1. cubic In in Pm$\bar{3}$n, #223: DFT-HSE06 mean atomic volume 27.4 Å³ per atom [experimental value: In (I4/mmm): volume = 26.02 Å³/atom (diffraction)]
2. trigonal Ga$_{3}$P$_{2}$Bi in P3m1, #156: DFT-PBEsol mean atomic volume 23.6 Å³ per atom
3. orthorhombic ZrSnO$_{4}$ in Cmmm, #65, at 8 GPa: DFT-HSE06 mean atomic volume 12.0 Å³ per atom
4. hexagonal HgScAu$_{2}$Si$_{2}$ in P$\bar{6}$m2, #187, +4.5% biaxial strain in the (0001) plane: PET-OMAD-S (machine-learned potential) mean atomic volume 18.3 Å³ per atom